{"compound": "SiGeN₂O", "space_group": "P2₁", "system": "Sb on the Ge site, 1/6 substitution", "method": "WC", "remark": "doubtful: it includes the strain energy of another functional's geometry", "energy of substitution [eV]": 3.04}
{"compound": "2H-WS2", "space_group": "P63/mmc", "system": "Ta substituting for W, 1 in 8", "method": "PBE+D3(BJ)", "energy of substitution [eV]": -0.64}
{"compound": "2H-LaBr2", "space_group": "P63/mmc", "experimental value": "a = 4.099, c = 13.9 Å", "method": "PBE+D3(BJ)", "a-axis lattice constant [angstrom]": 4.074, "unit cell dimension c [angstrom]": 13.68}
{"compound": "Zn₂Na₂AsSb", "space_group": "P4mm", "method": "rVV10", "remark": "doubtful", "mean density of states in a window of roughly ±0.4 eV centred on E_F [states/eV per atom]": 0.083}
{"compound": "zinc-blende GaAs", "space_group": "F-43m", "system": "(110) surface, 18.4 Å film", "experimental value": "surface energy = 0.76 J/m² (single crystal, (110) face, double cantilever beam)", "method": "Tersoff (force field)", "surface energy γ [J/m²]": 0.92}
{"compound": "(1 1 0)-oriented tetragonal SrC₂ surface", "space_group": "I4/mmm", "system": "t_film = 11.6 Å", "method": "r²SCAN", "electron affinity χ [eV]": 2.79}
{"compound": "(1 1 0)-oriented fct FePt surface", "system": "t_film = 9.5 Å", "method": "GGA-PBEsol", "mean density of states in a window of roughly ±0.2 eV centred on E_F [states/eV per atom]": 0.890, "spin polarization near the Fermi level [%]": -48.45, "maximum spin magnetic moment on a single atom [Bohr magnetons]": 3.073}
{"compound": "InGa3N4", "space_group": "P-43m", "system": "Eu substituting for In, 1 in 4", "method": "GGA-PBE", "a-axis lattice constant [angstrom]": 4.699, "average distance from the dopant site to its 4 nearest neighbors [angstrom]": 2.244, "volumetric strain based on volume per atom [%]": 1.521}
{"compound": "PaSO", "space_group": "F-43m", "system": "(110) surface, 6.3 Å film", "method": "r²SCAN", "remark": "doubtful: the cells may differ in a second way, such as a distortion that only some of them made, so their differences needn't come from the stated change", "WF [eV]": 2.83}
{"compound": "B2 AlRu", "system": "neutral missing Ru atom, 32-site supercell, μ_Ru at the Ru-rich limit", "method": "r²SCAN", "energy of formation [eV]": 1.73}
{"compound": "Al₆Ga₄InScN₁₂", "space_group": "P1", "method": "SCAN", "calculated bandgap [eV]": 3.22}
{"compound": "SnTaSe₄", "space_group": "P2/m", "method": "PBE+D3(BJ)", "ΔE_f [eV atom⁻¹]": -0.54}
{"compound": "NbVSe₄", "space_group": "Cmmm", "method": "GGA-PBEsol", "mean density of states in a window of roughly ±0.2 eV centred on E_F [states/eV per atom]": 0.723, "spin polarization near the Fermi level [%]": 16.24, "maximum spin magnetic moment on a single atom [Bohr magnetons]": 0.404}
{"compound": "(0001)-oriented CrSi₂ surface", "space_group": "P6₄22", "system": "t_film = 12.6 Å", "experimental value": "bulk CrSi2 (hexagonal C40, P6222): band gap = 0.4 eV (quoted from earlier experiments)", "method": "DFT-LDA", "remark": "doubtful", "calculated bandgap [eV]": 0.00}
{"compound": "SiGe₅N₈", "space_group": "I4̄", "system": "neutral interstitial O atom, 28-atom supercell, referenced to the pure elements", "method": "MS2", "remark": "doubtful: it includes the strain energy of another functional's geometry", "energy of formation [eV]": 1.18}
{"compound": "GaPt", "space_group": "P2₁3", "method": "MACE-MPA-0 (machine-learned potential)", "cell volume per atom [A^3/atom]": 15.2}